Simulation summary

## Ca3PClBr2 (P4/mmm)
HSE06 hybrid DFT results
bulk elastic modulus: 40 GPa

## hexagonal Ti$_{3}$Co$_{2}$Al$_{3}$ (P$\bar{6}$2m, no. 189)
DFT (PBEsol) results
bulk elastic modulus: 148 GPa

## cubic BaMnAl$_{3}$ (Pm$\bar{3}$m, no. 221)
r2SCAN meta-GGA results
bulk elastic modulus: 71 GPa

## triclinic Pd$_{2}$Sn$_{2}$Te$_{7}$Se (P1, no. 1)
PET-MAD-S 1.6 (machine-learned potential) results
bulk elastic modulus: 25 GPa

## BaCaAu2 (Fm-3m)
DFT (PBEsol) results
bulk elastic modulus: 45 GPa

## Hf6C3O2 (C2/m)
DFT (PBEsol) results
bulk elastic modulus: 212 GPa

## Mg2GeO4 (Fddd)
MACE-MPA-0+D3(BJ) (machine-learned potential) results
bulk elastic modulus: 124 GPa
measured: Mg2GeO4 (Pnma): bulk modulus 124.6 GPa (powder, synchrotron XRD in a diamond-anvil cell)

## monoclinic Ge$_{3}$Si$_{11}$ (Cm, no. 8)
SevenNet-l3i5 (machine-learned potential) results
bulk elastic modulus: 86 GPa

## TiRb2KCl6 (R-3)
PET-OMat-S (machine-learned potential) results
bulk elastic modulus: 16 GPa

## Ti2VO6 (Pnnm)
DFT (PBEsol) results
bulk elastic modulus: 153 GPa

## hexagonal Mg$_{4}$Pd$_{2}$GaAl (P$\bar{6}$m2, no. 187)
DFT (PBEsol) results
bulk elastic modulus: 81 GPa

## rhombohedral CoCuAl$_{3}$ (R3m, no. 160)
r2SCAN meta-GGA results
remark: doubtful
bulk elastic modulus: 115 GPa

## monoclinic Ca$_{3}$ScNBiSb (C2/c, no. 15)
PET-OMat-S (machine-learned potential) results
bulk elastic modulus: 53 GPa

## monoclinic YAgSSe (P2$_{1}$, no. 4)
optPBE-vdW results
bulk elastic modulus: 59 GPa

## monoclinic In$_{4}$Al$_{3}$GaN$_{2}$As$_{6}$ (Cm, no. 8)
PET-OMat-S (machine-learned potential) results
bulk elastic modulus: 66 GPa

## Y2Lu2As2SbBi (P2/m)
PET-OMat-S (machine-learned potential) results
bulk elastic modulus: 66 GPa